DFT results

## (001)-oriented Pt2Mo-type Ni2V surface [Immm], film 15.0 angstroms in thickness
DFT (LDA) results
work function: 5.2 eV

## GaInMgO4 [Imma]
SevenNet-l3i5 (machine-learned potential) results
transverse speed of sound in a polycrystal: 3.383 km/s
elastic Debye temperature: 491.6 K

## TiSiO4 [I41md]
DFT-HSE06 results
remark: doubtful: it includes the strain energy of another functional's geometry
energy of mixing from TiO2 and SiO2 in the P42/mnm structure: 82.94 meV/atom

## Ta2LiKO6 [R3]
DFT-PBEsol results
computed widest gap near the Fermi level: 2.833 eV
computed gap between filled and empty levels: 2.833 eV

## Ga4P3N [P-43m], neutral Cu(i) defect, 32-atom supercell, elemental reference states
revPBE results
remark: doubtful: it includes the strain energy of another functional's geometry
formation energy: 1.5 eV

## (0001)-oriented A-type scandia surface, film 11.1 angstroms in thickness
DFT-PBE results
surface energy: 0.4 J/m²

## indium monotelluride (InTe) [P63/mmc], 2D sheet, 3-layer-thick film
PBE+D3(BJ) results
cleavage energy: 0.3 J/m²

## InAlPAs [P3m1], (11-20) surface, 10.3 Å film
revPBE results
electron affinity: 3.8 eV

## zincblende gallium(III) nitride [F-43m]
SevenNet-l3i5 (machine-learned potential) results
longitudinal speed of sound in a polycrystal: 7.056 km/s
transverse speed of sound in a polycrystal: 3.888 km/s
elastic Debye temperature: 567.2 K
experiment: GaN (P63mc): transverse speed of sound 4.44 km/s (from the single-crystal elastic constants), Debye temperature 600 K (298 K); GaN (wurtzite, P63mc): longitudinal speed of sound 8 km/s

## Pt2SSeTe2 [P3m1]
PET-OMat-S (machine-learned potential) results
formation energy: -0.4 eV per atom

## (11-20)-oriented Li4SrCTe surface [R3m], film 6.4 angstroms in thickness
DFT-HSE06 results
remark: doubtful: the cells may differ in a second way, such as a distortion that only some of them made, so their differences needn't come from the stated change
computed band gap: 0.5 eV

## IrAl3 [R-3m], (11-20) surface, 4.3 Å film
DFT-r2SCAN results
work function: 4.5 eV

## YSc2InN4 [I-4m2], Pb substituting for Sc (site 2 of 2), 1 in 8
DFT-PBE results
remark: doubtful
net spin moment of the cell: 0.364 μB
largest spin moment on one atom: 0.063 μB

## (110)-oriented SnSeS surface [Imma], film 13.5 angstroms in thickness
DFT (LDA) results
electron affinity: 5.6 eV

## ZrTiSe2S2 [P3m1], Br substituting for S (site 3 of 4), 1 in 12
PBE+D3(BJ) results
density of states within about 0.4 eV of the Fermi level: 0.297 states/eV per atom

## AuCsO [I4/mmm]
DFT-PBE results
remark: doubtful: it includes the strain energy of another functional's geometry
formation energy: -0.9 eV per atom

## yttrium(III) chloride (YCl3) [C2/m]
HSE06@PBE results
computed smallest direct gap: 6.197 eV

## SnSiGe2 [P3m1], Ta substituting for Sn, 1 in 9
MACE-MPA-0 (machine-learned potential) results
substitution energy: 2.2 eV

## Sn4S7Se [Cm], As(S) defect (site 3 of 7), 7.14% As doping
rev-vdW-DF2 results
remark: doubtful: the moment doesn't fit the electron count, so bands are partly filled on this k-mesh
net spin moment of the cell: 0.764 μB
largest spin moment on one atom: 0.146 μB

## Sn4Au [C2/c], neutral H(i) defect, 30-atom supercell, elemental reference states
DFT-PBEsol results
formation energy: 0.6 eV

## W4Se7S, Sb(W) defect (next to 6 Se) in a sheet, 25% Sb doping
DFT-PBE results
remark: doubtful
computed widest gap near the Fermi level: 0.327 eV

## TiAl [P-6m2], neutral Al vacancy, 36-atom cell, Ti-rich
DFT-PBE results
formation energy: 1.9 eV

## (11-20)-oriented InBP2 surface [R3m], film 5.4 angstroms in thickness
DFT-PBEsol results
electron affinity: 4.1 eV

## Mo2W2S7Se [Pm], 2D sheet, 1 ML
PBE0@PBE results
remark: doubtful
electron affinity: 3.2 eV